DFT (LDA) predicts that MgCu2-type SrAl2 (Fd-3m, No. 227) has an average DOS within approximately ±0.4 eV of the Fermi level of 0.501 states/eV per atom.
DFT-PBEsol gives Te (Cmmm) a cell parameter a of 4.433 Å, a unit cell dimension b of 4.460 Å, a lattice constant c of 3.144 Å, a crystallographic density D_x of 6.818 g/cm3, an average nearest-neighbor distance ⟨d_NN⟩ of 3.144 Å and a shortest interatomic distance of 3.144 Å. Measurements on Te (hexagonal-rhombohedral, P3121) find a density of 6.25 g/cm³.
LDA+SOC predicts that a (11-20)-oriented Ga2PAs surface (P3m1, No. 156) (5.9 Å thick layer) has a computed smallest direct gap of 1.268 eV. As measured, GaP0.5As0.5 (alloy, F-43m) has a smallest direct gap of 2.04 eV (polycrystal, 1e+17 carriers per cm³, 300 K, electroreflectance).
DFT-PBE predicts that a neutral P interstitial in wurtzite BP (P63mc) (36-atom cell) has a max. displacement of host atoms of 1.106 Å.
DFT-PBE predicts that Bi substituting for Zr in BaZrO3 (R-3m) (under -2% of biaxial strain in the (111) plane, 25% Bi) has a computed largest gap near E_F of 1.416 eV and a computed energy separation between the highest filled and lowest empty states of 0.000 eV. When undoped BaZrO3 (cubic perovskite, Pm-3m) is measured, the band gap is 4.8 eV (powder, UV-visible spectroscopy).
DFT-HSE06 gives a (11-20)-oriented CuPt-ordered In2PAs surface (8.5 Å thick layer) a computed energy gap of 1.77 eV.
DFT-r2SCAN gives a (010)-oriented GaAlP2 surface (Pmc21, No. 26) (6.7 Å thick layer) an electron affinity χ of 3.61 eV.
HSEsol gives the (11-20) face of YScO3 (yttrium orthoscandate) (P3m1, No. 156) (7.1 Å thick layer) a computed smallest direct gap of 4.451 eV.
PET-MAD-S 1.6 (machine-learned potential) predicts that SrCaCd4Sb4 (P-3m1, No. 164) has a C44 of 16.67 GPa and a highest phonon frequency at q = 0 for the cell used in the calculation of 171.9 cm⁻¹.
DFT-r2SCAN gives a neutral Zn vacancy in ZnIn2Se4 (I-4) (under -1% of biaxial strain in the (001) plane, 35-atom cell) a largest atomic spin magnetic moment of 0.237 μ_B.
HSEsol predicts that the (110) surface of RbKCl2 (P4/mmm) (9.4 Å film) has an ionization energy of 7.07 eV.
DFT-PBEsol gives a (11-20)-oriented TaPbSe2 surface (P-6m2, No. 187) (6.8 Å thick layer) (remark: doubtful) an average DOS within approximately ±0.2 eV of the Fermi level of 0.308 states/eV per atom.
DFT-PBE predicts that a (11-20)-oriented Pb2CGe surface (R3m, No. 160) (6.2 Å thick layer) has a vacuum work function of 3.44 eV.
DFT-PBE gives a neutral Ga vacancy (next to 1 Ga, 2 S and 1 Se) in a sheet of Ga2SeS (36-atom cell) (remark: doubtful) an electron affinity χ of 5.72 eV.
PET-OMAD-S (machine-learned potential) predicts that a neutral vacancy on the tellurium sublattice (site 1 of 2) in a sheet of WTe2 (tungsten telluride) (supercell of 36 atoms, under tungsten-rich conditions) has a formation energy E_f of 2.09 eV.
revPBE+D3(BJ) gives a 2D sheet of Ge4H (H → Cl in the outermost H layer) an electron affinity χ of 5.78 eV.
MACE-MPA-0 (machine-learned potential) predicts that indium incorporated on the tin sublattice in WSnSe4 (P-6m2, No. 187) (substitution level 1/4) (remark: doubtful: it includes the strain energy of another functional's geometry) has a substitutional energy of 0.03 eV.
MACE-MPA-0 (machine-learned potential) predicts that a neutral Se vacancy in a sheet of HfSe2 (under +1% of biaxial strain in its plane, 36-atom cell, Hf-rich) has a formation energy E_f of 0.63 eV.
DFT-PBE gives a neutral vacancy on the iron sublattice in β-iron monoboride (Pnma, No. 62) (32-site supercell) a mean radial shift ⟨Δr⟩ of the defect's first neighbours (negative if inward) of -0.040 Å and a max. displacement of host atoms of 0.093 Å.
PW91 predicts that a sheet of ZrTe2 has an average DOS within approximately ±0.4 eV of the Fermi level of 0.295 states/eV per atom.
DFT-PBE gives tungsten incorporated on the molybdenum sublattice in MoN (molybdenum mononitride) (Amm2, No. 38) (biaxial ε_∥ = -3% on (10-10), 6.25% W) an average DOS within approximately ±0.4 eV of the Fermi level of 0.510 states/eV per atom.
DFT-HSE06 predicts that a (11-20)-oriented RbLi2H3 surface (P-3m1, No. 164) (8.3 Å thick layer) (remark: doubtful: the cells may differ in a second way, such as a distortion that only some of them made, so their differences needn't come from the stated change) has an electron affinity χ of 0.82 eV.
DFT-PBEsol gives In2Ga3AlAs3P3 (Cm, No. 8) a volume per atom of 23.0 Å3/atom.
DFT-PBE gives cadmium incorporated on the aluminum sublattice in 3C-aluminium nitride (substitution level 1/27) a cell parameter a of 4.428 Å, a mean dopant-site bond length (CN = 4) of 2.164 Å and a change in average atomic volume of 1.699 %.